* BaAg2SiSe4 (I-42m): r²SCAN+rVV10 volume 26 Å³ per atom
* Te0.875Se0.125O3 (R-3c), random solid solution: r2SCAN volume 11 Å³ per atom
* BaSrPt (P3m1): r²SCAN+rVV10 volume 41 Å³ per atom
* Pt0.733Ag0.267S (P42/mmc), random solid solution: r2SCAN volume 20 Å³ per atom
* Sr2MgPt (R3m): r²SCAN+rVV10 volume 35 Å³ per atom
* Cu1.5Ag1.5AsS4 (Pmn21), random solid solution: r2SCAN volume 20 Å³ per atom
* Ni(VO)2(PO4)2 (P21/c): r²SCAN+U volume 11 Å³ per atom
* Zr(O0.9375Te0.0625)2 (P21/c), random solid solution: r2SCAN (remark: The cell didn't keep the structure that is given, since its atoms moved up to 1.7 Å from their sites, so its values are those of a distorted form) volume 14 Å³ per atom
* Ca(V0.75Sc0.25)2O4 (P21/c), random solid solution: r²SCAN+U volume 11 Å³ per atom
* (V0.75Nb0.25)2GaC (P63/mmc), random solid solution: r2SCAN volume 12 Å³ per atom
* Li2Pt3B (P4332): r2SCAN volume 13 Å³ per atom; vs expt.: volume = 12.84 Å³/atom (diffraction)
* Cd0.114Mg0.886Se (P63mc), random alloy: r²SCAN+rVV10 volume 26 Å³ per atom
* K8At5Br3 (R-3m): r²SCAN+rVV10 volume 42 Å³ per atom
* CaV0.5Sn0.5O3 (Pnma), random solid solution: r²SCAN+U volume 12 Å³ per atom
* Ir0.25Ni0.75Ge (Pnma), random solid solution: r2SCAN volume 14 Å³ per atom
* Ba3(AsO4)2 (R-3m): r2SCAN volume 16 Å³ per atom; vs expt.: volume = 15.63 Å³/atom (diffraction)